{"compound": "ThHg2", "space_group": "P63/mmc", "method": "MACE-MPA-0 (machine-learned potential)", "remark": "doubtful: it relaxed to a cell whose proportions differ from the given one's by over 8%; without LO-TO splitting", "top zone-centre optical mode [cm^-1]": 125}
{"compound": "alpha-PbO2-type SnO2", "system": "-1.5% uniaxial strain along [100]", "method": "PBEsol", "remark": "without LO-TO splitting", "top zone-centre optical mode [cm^-1]": 717, "measured": "unstrained SnO2 (rutile, P42/mnm): highest zone-centre phonon = 777 cm⁻¹ (single crystal, B2g mode)"}
{"compound": "AlGaInAs3", "space_group": "P3m1, No. 156", "system": "+1.5% uniaxial strain along [11-20], other dimensions held", "method": "PBE", "remark": "without LO-TO splitting", "top zone-centre optical mode [cm^-1]": 343}
{"compound": "InScN2", "space_group": "R-3m, No. 166", "system": "+2.4% uniaxial strain along [1-100], other dimensions held", "method": "PBE", "remark": "without LO-TO splitting", "top zone-centre optical mode [cm^-1]": 545}
{"compound": "LiH", "space_group": "Fm-3m, No. 225", "system": "+3% uniaxial strain along [110]", "method": "LDA", "remark": "without LO-TO splitting", "top zone-centre optical mode [cm^-1]": 705, "measured": "unstrained LiH (Fm-3m): highest zone-centre phonon = 590.4 cm⁻¹ (zone-centre TO phonon)"}
{"compound": "Au2I3", "space_group": "R-3c, No. 167", "method": "PET-MAD-S 1.6 (machine-learned potential)", "remark": "without LO-TO splitting", "top zone-centre optical mode [cm^-1]": 124}
{"compound": "GaTlS2", "system": "two-dimensional crystal, +2% biaxial strain in its plane", "method": "PET-MAD-S 1.6 (machine-learned potential)", "remark": "without LO-TO splitting", "top zone-centre optical mode [cm^-1]": 301}
{"compound": "Cd4S2SeTe", "space_group": "P3m1", "method": "Stillinger-Weber (force field)", "remark": "without LO-TO splitting", "top zone-centre optical mode [cm^-1]": 356}
{"compound": "ilmenite-type TiMgO3", "method": "r2SCAN", "remark": "without LO-TO splitting", "top zone-centre optical mode [cm^-1]": 716, "measured": "highest zone-centre phonon = 714 cm⁻¹ (powder, 293 K, Raman spectroscopy)"}
{"compound": "Cu2CaO2", "space_group": "I41/amd, No. 141", "system": "on the lattice of SrCu2O2", "method": "PBE", "remark": "without LO-TO splitting", "top zone-centre optical mode [cm^-1]": 522}
{"compound": "PtS2", "space_group": "P-3m1, No. 164", "system": "+2% biaxial strain in the (0001) plane", "method": "PBE+D3(BJ)", "remark": "without LO-TO splitting", "top zone-centre optical mode [cm^-1]": 325, "measured": "PtS2 (P-3m1): highest zone-centre phonon = 343 cm⁻¹ (film, Raman)"}
{"compound": "LiZnH2", "space_group": "P4/mmm", "method": "PET-OMAD-S (machine-learned potential)", "remark": "without LO-TO splitting", "top zone-centre optical mode [cm^-1]": 1277}